DFT results

When V4N (space group Pm-3m) is calculated with SevenNet-0 (machine-learned potential), the volume is 12 Å³ per atom.
When La2PdAs2 (space group P63/mmc) is calculated with WC, the volume is 25 Å³ per atom.
When SrLiP (space group P63/mmc) is calculated with LDA, the volume is 21 Å³ per atom.
We ran PBEsol on ZnAg7 (space group Fm-3m) and found that its volume is 16 Å³ per atom.
We ran PBEsol on Ta3TiW2Pt2 (space group I4mm) and found that its volume is 16 Å³ per atom.
When PtNi7 (space group P-6m2) is calculated with HSE06 (remark: doubtful: the cell isn't fully relaxed), the volume is 12 Å³ per atom.
In the lab, SiO2 (P3121) shows a volume of 12.58 Å³/atom (diffraction). We ran Vashishta (force field) on silicon(IV) oxide (space group P6322) and found that its volume is 15 Å³ per atom.
When Cs2CuAuCl6 (space group I4/mmm) is calculated with MACE-MPA-0 (machine-learned potential), the volume is 31 Å³ per atom.
We ran PBEsol on ordered PtSi0.25Ge0.75 (space group Pm) and found that its volume is 16 Å³ per atom.
We ran PET-OMat-S (machine-learned potential) on Mn2RuAuSb2 (space group P-4m2) and found that its volume is 20 Å³ per atom.
When InGaB2As4 (space group P1) (+1.5% biaxial strain in the (001) plane) is calculated with SevenNet-0+D3(BJ) (machine-learned potential), the volume is 18 Å³ per atom.
When MgAu2F12 (space group P-4m2) is calculated with HSE06+D3, the volume is 16 Å³ per atom.